BaMgO2 (Pnma)
functional: EV93
computed band gap: 3.64 eV

Fe2Pd4CuPt (Cmmm, #65), at 16 GPa
functional: r2SCAN meta-GGA
longest center-to-vertex distance in the Pt coordination polyhedron: 2.692 Å
volumetric change: -6.818 %

Ni3Sn2Pb (R32, #155)
functional: GGA-PBEsol
B_0: 120 GPa

PbSnSTe (C2/m, #12)
functional: r2SCAN meta-GGA
remark: doubtful: the gap is so narrow that the bands may be inverted
orientationally averaged effective hole mass (harmonic average): 0.081 m_0

Ta3WV4Ge4 (I4mm)
functional: r2SCAN meta-GGA
average volume per atom: 15.0 Å^3/atom

Ge3PbC4 (P-6m2)
functional: r2SCAN+rVV10
density ρ: 5.701 g/cm³
average nearest-neighbor distance: 1.947 Å
a-axis length: 3.372 Å
lattice constant c: 14.00 Å
average nearest-neighbor distance at the 3-coordinate Pb site: 1.947 Å

gahnite (ZnAl2O4), -3% biaxial strain in the (110) plane
functional: HSE06 hybrid DFT
computed band gap: 6.05 eV

MnNi3Ga2 (P-3m1, #164)
functional: r2SCAN+SOC
total magnetic moment per atom: 0.76 Bohr magnetons per atom

ZnIn2SnO6 (R-3)
functional: GGA-PBEsol
B_0: 136 GPa

KB3S5 (P1, #1), +1.2% uniaxial strain along [010]
functional: GW (G₀W₀@HSE06)
computed band gap: 4.73 eV

AgAuCuTaTe4 (P222)
functional: GGA-PBEsol
lowest optical-branch frequency at the BZ center (negative for an imaginary mode): 39.84 cm-1

GeSi3 (P-4m2, #115), +1.5% shear strain between [100] and [001]
functional: GFN1-xTB (tight binding)
E_strained − E_unstrained: 0.832 meV atom⁻¹
shear stress σ_s: 0.788 GPa

rhombohedral LaFeO3, -2.4% biaxial strain in the (0001) plane
functional: BEEF-vdW
remark: doubtful
average volume per atom: 11.7 Å^3/atom
experiment: unstrained LaFeO3 (Pnma): volume = 12.11 Å³/atom (diffraction)

Hf2Nb7 (C2/m, #12)
functional: HSE06 hybrid DFT
computed band gap: 0.00 eV

SiO2 (I-42d, #122), +1% uniaxial strain along [110]
functional: GGA-PBEsol
computed band gap: 5.78 eV
experiment: unstrained SiO2 (quartz, P3121): band gap = 9.0 eV (approximate)

rutile VO2
functional: PBEsol+DMFT
maximum dynamically screened moment of a d shell in the paramagnetic state: 0.646 μB
highest instantaneous on-site magnetic moment of the d electrons: 1.572 μB
QP mass enhancement: 2.024